First-principles data

BaZrO2I2 (space group P4mm), in the SrZrO2I2 lattice / HSE06@PBE / computed direct band gap 3.281 eV
GeO2 (space group Cc) / r2SCAN meta-GGA / computed direct band gap 3.999 eV [measured: GeO2 (rutile, P42/mnm): band gap = 4.68 eV (10 K, optical absorption)]
Al7P2As5 (space group R3m), (0001) biaxial strain, ε_∥ = +1%, ε_⊥ = 0 / DFT-LDA / computed direct band gap 1.686 eV
Li2SbNbO6 (space group P4/mmm) / HSEsol / computed direct band gap 3.542 eV